Simulation summary

RuCo5 (Amm2), +3% biaxial strain in the (100) plane by DFT (PBEsol) → D(E) averaged from about 0.2 eV below to about 0.2 eV above EF 1.152 states/eV per atom, near-EF spin polarization -14.24 %, largest local magnetic moment (spin contribution) 1.694 Bohr magnetons, average of the two in-plane principal stresses (tension taken as positive) 13.17 GPa
SnSi7C4Ge4 (P3m1), +1.6% biaxial strain in the (0001) plane, other dimensions held by DFT (PBEsol) → D(E) averaged from about 0.4 eV below to about 0.4 eV above EF 0.125 states/eV per atom, average of the two in-plane principal stresses (tension taken as positive) 3.582 GPa
GeSiSb₂O (Cc), -1% uniaxial strain along [001] by PET-OMat-S (machine-learned potential) → average volume per atom 25.4 Å^3/atom
copper antimony disulfide (CuSbS₂) (R3m), at 4 GPa by SevenNet-0 (machine-learned potential) → average volume per atom 21.3 Å^3/atom [experiment: CuSbS2 (Pnma) at ambient pressure: volume = 20.69 Å³/atom (diffraction)]
Ti₂ZrBa₃Se₉ (P4mm), -2.4% biaxial strain in the (100) plane by DFT (PBE) → D(E) averaged from about 0.4 eV below to about 0.4 eV above EF 0.252 states/eV per atom
InScN₂ (P4/mmm) by DFT-LDA → VRH shear modulus G 126.6 GPa, Young's modulus E in the Hill approximation 314.2 GPa, c11 399.4 GPa, c12 92.09 GPa, c13 129.7 GPa
Ag4AlVO6 (F222), +2% uniaxial strain along [010] by DFT (PBE) → longest V bond length in the first coordination shell 2.021 angstrom, mean ε_trans -0.509 %
C15 Al₂Ca (Fd-3m) by PET-OMAD-S (machine-learned potential) → VRH shear modulus G 36.46 GPa, Young's modulus E in the Hill approximation 89.37 GPa, c11 103.7 GPa, c12 29.60 GPa, c44 36.06 GPa, Poisson's ratio (Voigt–Reuss–Hill average) 0.226 [experiment: Young's modulus = 85.5 GPa (nanoindentation), C11 = 97 GPa]
Ni₅MnIrFe₇ (P4mm) by MACE-MPA-0 (machine-learned potential) → c44 121.5 GPa, Poisson's ratio (Voigt–Reuss–Hill average) 0.286, longitudinal acoustic velocity (polycrystalline average) 5.632 km s⁻¹, speed of sound (shear waves, polycrystal) 3.085 km s⁻¹, Debye temperature derived from elastic moduli 451.5 K
Al2Te3 (R3) by DFT-LDA → hole eff. mass (directional harmonic avg.) 0.400 m₀
TaHfSi (Ima2) by PET-OMAD-S (machine-learned potential) → lowest zone-center optical phonon frequency (negative if imaginary) 101.2 cm-1
Zr₂PbCaO₆ (P4/mmm) by r2SCAN meta-GGA → average volume per atom 14.1 Å^3/atom
Rh₄ScY₃ (Im-3m), on the lattice of Y3ScCu4 by DFT (PBE) → D(E) averaged from about 0.2 eV below to about 0.2 eV above EF 0.495 states/eV per atom
Ga₄P₃As (Cm) by DFT (PBE) → effective mass of electrons 0.08 m₀
Fe5Pt3Ni2 (P4/mmm) by SevenNet-0 (machine-learned potential) (remark: without LO-TO splitting) → highest Γ-point phonon frequency 293 cm-1
TaPb₂LaO₆ (C2/m), -3% biaxial strain in the (001) plane by DFT (PBE) → effective mass of electrons 0.37 m₀
Zr2VRu3Si3 (Amm2), +2% biaxial strain in the (001) plane by rSCAN → net spin moment 0.19 μ_B/atom
M'-type gadolinium tantalate, +4.5% biaxial strain in the (100) plane, other dimensions held by DFT (PBEsol) → avg. NN distance rNN 2.015 angstrom, shortest O–neighbor distance in the first coordination shell 1.894 angstrom, longest O bond length in the first coordination shell 2.036 angstrom
Si₂GeO₆ (C2) by GW (G0W0@PBE) → calculated electronic band gap 7.66 eV
Pb₂BiKO₆ (I-42m) by HSEsol → calculated min. direct gap 1.713 eV
BaCsBr₃ (Pnma) by MACE-MPA-0 (machine-learned potential) → lowest zone-center optical phonon frequency (negative if imaginary) 15.82 cm-1
WCu₂S₂Se₂ (Fmm2), +1.6% uniaxial strain along [010], other dimensions held by PBE+D3(BJ) → strain energy per atom 1.242 meV per atom, uniaxial stress (tension positive) 1.266 GPa
MoCr₂N₃ (Immm) by DFT-LDA → average volume per atom 8.7 Å^3/atom
SrTi2Si2 (P-3m1) by PET-OMat-S (machine-learned potential) (remark: without LO-TO splitting) → highest Γ-point phonon frequency 317 cm-1
In₄P₃As (Cm) by GFN1-xTB (tight binding) → VRH shear modulus G 22.32 GPa, Young's modulus E in the Hill approximation 59.95 GPa
wurtzite indium nitride (P6₃mc), -1.5% uniaxial strain along [0001] by GFN1-xTB (tight binding) → average volume per atom 17.3 Å^3/atom [experiment: unstrained InN (P63mc): volume = 15.39 Å³/atom (diffraction)]
AlCuPt (P3m1) by MACE-MPA-0 (machine-learned potential) → VRH shear modulus G 48.42 GPa, Young's modulus E in the Hill approximation 130.9 GPa, c11 197.9 GPa, c12 111.9 GPa, c13 113.2 GPa, c33 271.1 GPa
Au₃Ba₂Sb₃O₈ (R32) by DFT (PBE) (remark: doubtful) → shortest Sb–neighbor distance in the first coordination shell 2.148 angstrom
SnSi₇C₈ (Cm), +4.5% shear strain between [001] and [010] by DFT (PBEsol) → calculated electronic band gap 1.18 eV
alpha-sodium metavanadate (C2/c) by PBE+U → cell length a 10.90 angstrom, b 9.785 angstrom, c lattice constant 6.017 angstrom, conventional-cell β 110.4 degrees [experiment: a = 10.543, b = 9.458, c = 5.876 Å (powder XRD, on the paper's own axes)]
sodium hydroxide (NaOH) (Pbcm) by DFT (PBEsol) → VRH shear modulus G 18.68 GPa, Young's modulus E in the Hill approximation 48.53 GPa, ΔE relative to P21/m -2.59 meV per atom, Poisson's ratio (Voigt–Reuss–Hill average) 0.299, speed of sound (shear waves, polycrystal) 2.847 km s⁻¹
TiSe (P63/mmc), -1.2% biaxial strain in the (0001) plane by SevenNet-l3i5 (machine-learned potential) → average volume per atom 17.0 Å^3/atom [experiment: unstrained TiSe (P63/mmc): volume = 17.06 Å³/atom (diffraction)]